Simulation summary

Within r2SCAN+D3(BJ), cubic BaSnO₃ is found to have a theoretical electronic band gap of 1.04 eV. As measured, BaSnO3 (Pm-3m) has a band gap of 2.99 eV (cubic perovskite, single crystal, 297 K, indirect, optical transmission). AcH₂ (Fm3̄m) (ε_[111] = -0.75%, uniaxial) was studied in DFT (PBEsol), where its theoretical electronic band gap equals 0.00 eV. CuBr (Fm3̄m) was studied in GW (G₀W₀@PBE), where its theoretical electronic band gap equals 0.99 eV. In experiments on CuBr (cubic, F-43m), the band gap is 2.94 eV (293 K). VCoGe (P63/mmc) was studied in r2SCAN meta-GGA, where its theoretical electronic band gap equals 0.00 eV. Ga₃Al₂P₃Sb₂ (R3m) (using the Ga₃Al₂As₃Sb₂ cell parameters) was studied in DFT (PBEsol), where its theoretical electronic band gap equals 0.00 eV. SiC (P3m1) (biaxially strained by +0.75% in the (0001) plane) was studied in PBE+D3(BJ), where its theoretical electronic band gap equals 1.77 eV. Experimentally, unstrained SiC (phase not stated) has a band gap of 3.2 eV. HfPtS₄ (P2/m) (ε_[001] = -4.5%, uniaxial) was studied in revTPSS, where its theoretical electronic band gap equals 0.51 eV. Within HSE06@PBE, NaLi3C2O6 (C2/m) (at 12 GPa) is found to have a theoretical electronic band gap of 6.39 eV. Within PBE+D3(BJ), a 2D form of BiSb₅Te₉ is found to have a theoretical electronic band gap of 0.67 eV. Within DFT (PBEsol), AgIn (P6̄m2) (ε_[112̄0] = +1%, uniaxial) is found to have a theoretical electronic band gap of 0.00 eV. V3CrO8 (Cmmm) (+1.5% biaxial strain in the (001) plane) was studied in HSE06 hybrid DFT, where its theoretical electronic band gap equals 0.00 eV. Within DFT-LDA, MgCdNF (P3m1) (at 6 GPa) is found to have a theoretical electronic band gap of 0.00 eV. Within HSE06@PBE, ordered AlAs₀.₅Sb₀.₅ (R3m) (biaxially strained by +1% in the (112̄0) plane) is found to have a theoretical electronic band gap of 0.83 eV. Within DFT-LDA, SnPb₃ (P3m1) (at 1 gigapascals) is found to have a theoretical electronic band gap of 0.00 eV. Within HSE06 hybrid DFT, Cu2ZnSiSe4 (I-4) is found to have a theoretical electronic band gap of 1.93 eV. In the lab, Cu2ZnSiSe4 (wurtz-stannite, Pmn21) shows a band gap of 2.2 eV (indirect, E parallel to c, extrapolated to 0 K). ordered MoSe₁.₅Te₀.₅ (P3m1) (biaxially strained by -0.5% in the (0001) plane) was studied in r2SCAN meta-GGA, where its theoretical electronic band gap equals 0.70 eV. Experimentally, MoSe1.5Te0.5 (alloy, P63/mmc) has an optical gap of 1.42 eV (1 layer, photoluminescence peak). La₂CoSnO₆ (Fm3̄m) (at 10 gigapascals) was studied in r2SCAN meta-GGA, where its theoretical electronic band gap equals 0.00 eV. Pb₂ZrSnO₆ (Amm2) was studied in HSE06@PBE, where its theoretical electronic band gap equals 3.40 eV. Within rev-vdW-DF2, Si₇C (P3m1) (+1.6% strain along the [112̄0] axis, no transverse cell relaxation) is found to have a theoretical electronic band gap of 0.00 eV. Within DFT (PBE), BaLaTi2O6 (Fm-3m) (on the lattice of BaLaFe2O6) is found to have a theoretical electronic band gap of 0.00 eV. A 2D form of LiBiCl₄ (-1.5% in-plane biaxial strain) was studied in DFT (PBEsol), where its theoretical electronic band gap equals 2.88 eV. Within r2SCANh, ZnSe is found to have a theoretical electronic band gap of 2.58 eV. As measured, it has a band gap of 2.6 eV (300 K). Within HSE06@PBE, cubic LaAlO₃ (ε_[110] = -2%, uniaxial) is found to have a theoretical electronic band gap of 4.92 eV. Experiment gives unstrained LaAlO3 (R-3c) a band gap of 5.6 eV (single crystal, optical measurement). perovskite-type RbNbO₃ (Amm2) was studied in PBE0@PBE, where its theoretical electronic band gap equals 4.70 eV. Within HSE03, a 2D form of Ga₃Sb₂N (remark: doubtful: the step to a band edge, which was taken from another method's bands, may not hold here) is found to have a theoretical electronic band gap of 0.00 eV. Within HSE06@PBE, MgCdHg2Te4 (Pmm2) (-0.75% uniaxial strain along [001]) is found to have a theoretical electronic band gap of 0.99 eV. Within GFN1-xTB (tight binding), TiSi7C8 (P3m1) is found to have a theoretical electronic band gap of 0.45 eV. Within DFT (PBE), AgCuCr₂Se₄ (Cm) (biaxially strained by +3% in the (001) plane) (remark: doubtful: so small a gap may close between the k-points) is found to have a theoretical electronic band gap of 0.09 eV. Within r2SCAN+D3(BJ), α-PbO (P4/nmm) (biaxially strained by -0.5% in the (001) plane) is found to have a theoretical electronic band gap of 1.49 eV. Experiment gives unstrained PbO (tetragonal, P4/nmm) a band gap of 1.9 eV (indirect). BiAlO₃ (R32) was studied in HSEsol, where its theoretical electronic band gap equals 2.10 eV. Within GW (G₀W₀@PBE), BN (P6̄m2) (at 1.5 gigapascals) is found to have a theoretical electronic band gap of 6.00 eV. As measured, BN (P-6m2) at ambient pressure has an optical gap of 6.04 eV (deep-UV cryogenic micro-photoluminescence of the exciton). half-Heusler LuNiBi (F4̄3m) was studied in DFT-LDA, where its theoretical electronic band gap equals 0.15 eV.